With DFT (PBEsol), we obtain for Pt3In3Sn2 in Pm an E_form of -0.35 eV per atom.
Calculations on YIn2AlO6 in R3 (on the lattice of ScIn2AlO6) with r2SCAN meta-GGA yield a theoretical direct band gap of 3.708 eV.
With DFT (PBEsol), we obtain for Cu2PF in P-4m2 a theoretical bandgap energy of 0.00 eV.
With DFT (PBE), we obtain for ordered Cd0.25Zn0.75Te in P3m1 a density of 5.446 g cm⁻³, a mean distance to the closest neighbouring atom of 2.701 Å, a cell length a of 4.435 Å, a c-axis length of 14.66 Å and an average nearest-neighbor distance at the 4-coordinate Te site of 2.729 Å.
Calculations on Zr2Ni2GeSi3 in Pm (on the lattice of Ti2Ni2GeSi3) with DFT (PBE) yield an electronic DOS in a window of about ±0.2 eV centered on the Fermi energy of 0.544 states/eV per atom.
Calculations on copper monoiodide in P3m1 (-1% (0001) biaxial strain) with PBE+D3(BJ) yield an electron effective mass m* of 0.21 m0. Measurements on unstrained CuI (F-43m) find an electron mass of 0.3 m_e (quoted handbook value).
Calculations on NbVAsP in Imm2 with DFT (PBE) yield a density of 6.619 g cm⁻³, a mean distance to the closest neighbouring atom of 2.500 Å, a cell length a of 3.323 Å, a b-axis length of 3.337 Å, a c-axis length of 11.30 Å and an average nearest-neighbor distance at the 6-coordinate Nb site of 2.567 Å.
Calculations on Mg2ZnO3 in P-3m1 (-0.5% (11-20) biaxial strain) with WC yield a theoretical bandgap energy of 3.12 eV.
Calculations on MnCoN in Pnma with DFT (PBEsol) (remark: doubtful) yield an E_form of -0.07 eV per atom.
Calculations on RuCo2NiSi8 in Pmmm (+0.75% (001) biaxial strain) with PET-OMat-S (machine-learned potential) yield a volume per atom of 13.7 Å^3/atom.
Calculations on carborundum in P6_3/mmc with PBEsol+D3(BJ) yield an electronic DOS in a window of about ±0.2 eV centered on the Fermi energy of 0.113 states/eV per atom and a ΔE (vs. P63mc phase) of 652.0 meV atom⁻¹.
With PBE+U, we obtain for K2MnAlF7 in Imma a volume per atom of 14.9 Å^3/atom.